Calculated properties

crystal & symmetry & system & functional & calculated E$_{gap}$ [eV] & experimental value \\
\hline
tetragonal NaTaO$_3$ & - & - & DFT (r2SCAN) & 2.82 & NaTaO3 (perovskite, Pnma): band gap = 4.0 eV (powder, diffuse reflectance) \\
TlYTe2 & R-3m & - & hybrid DFT (HSE06) & 1.03 & - \\
stishovite (SiO$_2$) & - & - & GW (G0W0 from r2SCAN) & 9.14 & optical gap = 8.75 eV (single crystal, 290 K, optical absorption threshold) \\
yttrium aluminum carbide Y$_3$AlC$_3$ & Pmma & - & r2SCAN+rVV10 & 0.00 & - \\
MgZn4Se5 & P3m1 & - & hybrid DFT (HSE06) & 2.57 & - \\
barium cadmium sulfide BaCdS$_2$ & Pnma & - & HSEsol & 2.80 & - \\
CdInCrS4 & Imma & - & hybrid DFT (HSE06) & 2.42 & - \\
InAlGeS & I2$_1$2$_1$2$_1$ & - & hybrid DFT (HSE06) & 1.48 & - \\
K$_2$ZnGe$_2$O$_6$ & C222$_1$ & start: r²SCAN & GW (G0W0 from r2SCAN) & 6.00 & - \\
Sc$_6$As$_2$S & C2/m & - & DFT (r2SCAN) & 0.00 & - \\
GaS & Pnnm & - & hybrid DFT (HSE06) & 2.65 & GaS (P63/mmc): band gap = 2.4 eV (approximate) \\
gold oxide AuO & P2$_1$/c & - & hybrid DFT (HSE06) & 0.96 & - \\
beryllium gallium telluride BeGa$_2$Te$_4$ & I-4 & - & r2SCAN+rVV10 & 1.16 & - \\
zirconium titanium selenide ZrTiSe$_4$ & P2/m & - & r2SCAN+D4 & 0.07 & - \\
KNbOI$_4$ & C2 & - & DD-r2SCANH with spin-orbit coupling & 1.70 & - \\
Pb$_5$TeO$_8$ & P2$_1$/c & - & hybrid DFT (HSE06) & 3.24 & - \\
rhombohedral Sb$_2$Se$_3$ & R-3m & start: HSE06 & GW (G0W0 from HSE06) & 0.42 & Sb2Se3 (Pnma): band gap = 1.15 eV \\
Pt3B2 & R-3c & - & DFT (r2SCAN) & 0.00 & - \\
sodium magnesium bromide Na$_2$Mg$_3$Br$_8$ & R-3m & - & DFT (r2SCAN) & 4.78 & - \\
tsumgallite (GaO(OH)) & - & start: r²SCAN & GW (G0W0 from r2SCAN) & 6.33 & GaO(OH) (α, orthorhombic, Pnma): optical gap = 5.27 eV (direct allowed, sol-gel film on quartz annealed at 300 C, UV-VIS absorption) \\
Lu$_{12}$NbSb$_3$O$_{28}$ & C2/m & - & r2SCANh & 4.14 & - \\
Li$_2$In$_2$SiSe$_6$ & Cc & - & G0W0 with spin-orbit coupling & 2.95 & band gap = 2.54 eV (powder) \\
cubic GeTe & - & - & HSEsol & 0.33 & GeTe (R3m): optical gap = 0.8 eV (crystalline, approximate absorption edge, probably Burstein-shifted above the true gap) \\
sodium barium silicide Na$_2$BaSi$_4$ & Ima2 & - & r2SCAN+rVV10 & 1.24 & - \\